Simulation summary

We ran PBE+D4 on a (100) surface slab of Al1 F4 K1 (slab thickness of about 7 Å, indexed in the ordered cell, F atoms nearest the surface replaced with Br) and found that its electron affinity is 2.57 eV.
When a sheet of Ge3H (with Br for the outermost H) is calculated with PBEsol, the electron affinity is 5.19 eV.
When the (0001) surface plane of A-type La2O3 (film 12.1 angstroms in thickness) is calculated with r2SCAN, the electron affinity is 1.23 eV. Experimentally, La2O3 (P-3m1) has an electron affinity of 1.9 eV.
When the (11-20) surface plane of As2 In3 Sb1 (space group P3m1, #156) (film 4.4 angstroms in thickness) is calculated with PBEsol, the electron affinity is 3.68 eV.
When the point defect S_{Se} (6-fold site) in a sheet of Li1 Sb1 Se2 (1/16 substitution) is calculated with PBE0@PBE, the electron affinity is 4.17 eV.
When the (010) surface plane of ordered Rb0.5K0.5LaTe2 (space group C2/m, #12) (film 4.7 angstroms in thickness) is calculated with PBE, the electron affinity is 2.58 eV.
We ran r2SCAN+D3(BJ) on a two-dimensional (2D) nanosheet of Hf1 Pt3 Se4 Te4 (space group P3m1, #156) (number of layers: 2) (remark: doubtful) and found that its electron affinity is 5.47 eV.
We ran PBE on the (10-10) surface of wurtzite AlN (space group P63mc) (13.6 Å film) and found that its electron affinity is 2.98 eV. Experiment gives AlN (P63mc) an electron affinity of 1.9 eV.
We ran rSCAN on a two-dimensional (2D) nanosheet of Cr1 Ge1 Te3 and found that its electron affinity is 4.59 eV.
We ran rVV10 on a two-dimensional (2D) nanosheet of 1T-HfS2 (1L nanosheet) and found that its electron affinity is 5.20 eV.
When a two-dimensional (2D) nanosheet of α-SnO (1L nanosheet) is calculated with LDA, the electron affinity is 2.48 eV. As measured, SnO (P4/nmm) has an electron affinity of 3.8 eV (printed film about 4 nm thick, UPS).
When the (110) surface plane of zinc-blende MgSe (space group F-43m, #216) (film 6.3 angstroms in thickness) is calculated with PBEsol, the electron affinity is 3.36 eV.
When the (010) surface of InGaPAs (space group Cm) (8.2 Å film) is calculated with PBE+D3, the electron affinity is 3.94 eV.
When the (100) surface plane of Bi1 Cu1 O1 Se1 (space group P4/nmm, #129) (film 7.8 angstroms in thickness) is calculated with r2SCAN, the electron affinity is 3.61 eV.
When the (001) surface plane of Bi1 S2 (space group C2/m, #12) (film 4.4 angstroms in thickness) is calculated with LDA, the electron affinity is 4.21 eV.
When a two-dimensional (2D) nanosheet of S4 Sn1 Zr1 (space group P2/m, #10) (number of layers: 3) is calculated with r2SCAN+rVV10, the electron affinity is 6.41 eV.
When the (10-10) surface plane of wurtzite CdTe (space group P63mc, #186) (film 11.9 angstroms in thickness) is calculated with PBEsol, the electron affinity is 4.05 eV. In experiments on CdTe (F-43m), the electron affinity is 4.28 eV.
We ran HSE06@PBE on a sheet of Pb5Ge3Se8 (remark: doubtful) and found that its electron affinity is 2.91 eV.
We ran PBE on the (001) surface plane of Mg1 O3 Si1 (space group C2/m, #12) (film 16.7 angstroms in thickness) and found that its electron affinity is 3.37 eV.
When the (100) surface of Zn6SeTe5 (space group C2) (19.1 Å film) is calculated with PBEsol, the electron affinity is 3.75 eV.
When the (100) surface plane of Cs2 F1 I1 (space group P4/mbm, #127) (film 4.4 angstroms in thickness) is calculated with PBEsol, the electron affinity is 1.00 eV.
When the (010) surface of BeHgZnTe3 (space group Cm) (4.3 Å film) is calculated with HSE06@PBE, the electron affinity is 3.09 eV.
We ran PBE on the (11-20) surface of GaAlP2 (space group P3m1) (7.8 Å film) and found that its electron affinity is 3.78 eV.
When the (001) surface plane of Ge1 O4 Zr1 (space group I41/a, #88) (film 10.5 angstroms in thickness) is calculated with HSE06@PBE, the electron affinity is 2.91 eV.